First-principles data

According to MACE-MPA-0 (machine-learned potential), PtCd3 [Pmmm] has a volume of 19.3 Å³ per atom.
According to MACE-MPA-0+D3(BJ) (machine-learned potential), CClF3 [Cmc21] (at p = 6 GPa) has a volume of 12.7 Å³ per atom.
According to PBEsol, InAl3AsBi3 [Amm2] has a volume of 30.9 Å³ per atom.
At the PET-MAD-S 1.6+D3(BJ) (machine-learned potential) level, ScHBrI [P63mc] shows a volume of 21.2 Å³ per atom.
According to BEEF-vdW, cubic Laves phase TaCr2 (uniaxial [111] strain of +1%) has a volume of 13.9 Å³ per atom. Experiment gives unstrained TaCr2 (P63/mmc) a volume of 14.11 Å³/atom (diffraction).
At the Stillinger-Weber (force field) level, Cd3ZnSe3Te [Cm] (at p = 4.5 GPa) shows a volume of 25.9 Å³ per atom.
According to PBEsol, InAl2NAs2 [Cm] (at 4 GPa) has a volume of 18.4 Å³ per atom.
According to mBEEF, CsKBe2Br6 [Cm] has a volume of 33.8 Å³ per atom.
According to PBEsol, CsI2 [C2/m] has a volume of 52.0 Å³ per atom.
According to Tersoff (force field), β-BeO has a volume of 7.9 Å³ per atom. In the lab, BeO (P42/mnm) shows a volume of 6.97 Å³/atom (diffraction).
At the r2SCAN+D3(BJ) level, TiSn2Se6 [C2/m] (uniaxial [010] strain of -2.4%) shows a volume of 24.9 Å³ per atom.
At the SOGGA level, CdZn4Se4Te [R3m] ((11-20)-plane biaxial strain: -0.8%) shows a volume of 24.0 Å³ per atom.
At the Stillinger-Weber (force field) level, ordered CdS0.6Se0.4 [I-4m2] (uniaxial [001] strain of -2%) shows a volume of 25.7 Å³ per atom.
According to optB88-vdW, MgCd2ZnSSe3 [Pm] has a volume of 26.2 Å³ per atom.
At the MACE-MPA-0 (machine-learned potential) level, CrAs2 [P-6m2] (remark: doubtful: it relaxed to a cell whose proportions differ from the given one's by over 8%) shows a volume of 16.5 Å³ per atom.
According to HISS, KLiMg3O4 [Cm] has a volume of 12.2 Å³ per atom.